DFT results

crystal  space group  observed  functional  remark  result
NaPdTe  F-43m, #216  -  DFT-r2SCAN  -  energy of formation -0.6 eV/atom
NbSiS4  P-3m1, #164  -  DFT-r2SCAN  -  energy of formation -0.9 eV/atom
Ti2InN MAX phase  -  band gap = 0 eV (Cr2AlC type, a metal, no gap)  DFT-r2SCAN  -  calculated band gap 0.0 eV
potassium iodate  I-42m, #121  KIO3 (P1): optical gap = 4.02 eV (single crystal, 298 K, optical absorption edge)  DD-r²SCANH with spin-orbit coupling  -  calculated band gap 5.3 eV
KLu2Zn3Ge3  P-6m2, #187  -  DFT-r2SCAN  -  energy of formation -0.5 eV/atom
Sr3TiBi5  P6_3/mcm, #193  -  r²SCAN+rVV10  the magnetic order is undecided  net moment 0.0 μB/atom
ThSi2-type barium digermanide  I4_1/amd, #141  volume = 27.93 Å³/atom (diffraction)  DFT-r2SCAN  -  volume 28 Å³/atom
Sr2MgAl3  R-3m, #166  -  DFT-r2SCAN  -  energy of formation -0.2 eV/atom
Li5TiB4  R-3m, #166  -  phonons alone in r²SCAN, at 300 K  -  mean free path of electrons at 300 K in r2SCAN 17.3 nm
CdSnTeO6  P312, #149  -  DFT-HSE06  -  energy of formation -1.1 eV/atom
Li2CdB2  P-6m2  -  DFT-r2SCAN  -  energy of formation -0.2 eV/atom
manganese tribromide  R3, #146  -  DFT-HSE06  -  calculated least direct gap 0.81 eV